Calculated properties

Compound  Space group  Case  Functional  Remark  Volume per atom [Å³/atom]  measured
Sc₂Au₂Ag₃  C2/m  -  GGA-PBEsol  -  17.6  -
Ba₂PdO₃  Immm  -  r²SCAN  -  17.5  volume = 17.39 Å³/atom (diffraction)
Mn2C  Pnnm  spins up-up-down-down  r²SCAN  doubtful  10.8  -
BeAg₂PbS₄  I4̄2m  -  r²SCAN  -  21.8  -
InGa₄P₂As₃  Imm2  -  OFR2  -  22.5  -
LaNiAs2  P4/nmm  -  GGA-PBEsol  -  19.7  -
Pb₂ZrHfO₆  P4mm  -  GGA-PBEsol  -  14.2  -
HfPt₂S₂Se₄  P3m1  -  HSE06+D3  -  21.9  -